{"formula": "In2CuMnS4", "sg": "Pmm2, no. 25", "xc": "OFR2", "net magnetic moment μ [Bohr magnetons per atom]": 0.5}
{"formula": "AgAlSe2O8", "sg": "C2/m", "case": "at 2 GPa", "xc": "HLE17", "conduction-band effective mass [m₀]": 0.61}
{"formula": "WPo3Se8", "sg": "R-3m, no. 166", "xc": "r2SCAN+rVV10", "D_calc [g/cm³]": 6.961, "mean nearest-neighbor separation [Å]": 2.679, "cell length a [Å]": 8.059, "lattice parameter c [Å]": 18.35, "mean distance between the polonium site and the 6 closest atoms [Å]": 2.882}
{"formula": "C6H6N2O2", "sg": "Pna21, no. 33", "case": "4 GPa", "xc": "rVV10", "remark": "doubtful: the cell may not be fully relaxed; without LO-TO splitting", "ω_max(Γ) [cm^-1]": 3355}
{"formula": "Ni3Au2AgIn2", "sg": "Amm2, no. 38", "xc": "r²SCAN", "D_calc [g/cm³]": 12.07, "mean nearest-neighbor separation [Å]": 2.745, "cell length a [Å]": 4.446, "lattice constant b [Å]": 5.720, "lattice parameter c [Å]": 9.815, "mean distance between the indium site and the 12 closest atoms [Å]": 2.808}
{"formula": "δ-Al3Ni2", "case": "shear strain of +2.25% between the [1-100] and [0001] directions", "xc": "HSE12", "calculated band gap [eV]": 0.0}
{"formula": "Ba3SrGe2O8", "sg": "Amm2, no. 38", "case": "shear strain of +4.5% between the [100] and [010] directions", "xc": "mBJ", "calculated band gap [eV]": 4.1}
{"formula": "CsUO3Br", "sg": "P21/m, no. 11", "case": "+2% uniaxial strain parallel to [010]", "xc": "PBEsol", "total (electronic + ionic) dielectric constant": 11}
{"formula": "V2Au", "sg": "C2/m, no. 12", "case": "(100)-plane biaxial strain: -0.5%", "xc": "HISS", "volume [Å³ per atom]": 14}
{"formula": "HgZn3S3Te", "sg": "R3m, no. 160", "xc": "Stillinger-Weber (force field)", "C44 [GPa]": 20.97, "isotropic Poisson ratio (VRH)": 0.383, "vL (polycrystal) [km s⁻¹]": 4.778, "polycrystalline shear wave velocity [km s⁻¹]": 2.081, "elastic-constant Debye temperature TD [K]": 246.1}
{"formula": "LiScTi2O6", "sg": "R3", "xc": "HSE06", "cell length a [Å]": 5.132, "lattice parameter c [Å]": 13.66, "D_calc [g/cm³]": 3.894, "mean nearest-neighbor separation [Å]": 1.901}
{"formula": "BaTi2O5", "sg": "Pnma, no. 62", "xc": "r²SCAN", "cell length a [Å]": 10.28, "lattice constant b [Å]": 3.925, "lattice parameter c [Å]": 10.93, "D_calc [g/cm³]": 4.716, "mean nearest-neighbor separation [Å]": 1.944, "shortest Ba–neighbor distance in the first coordination shell [Å]": 2.722, "experimental value": "a = 10.238, b = 3.927, c = 10.928 Å (diffraction, on the paper's own axes); BaTi2O5 (monoclinic, C2): density 5.2 g/cm³ (single crystal)"}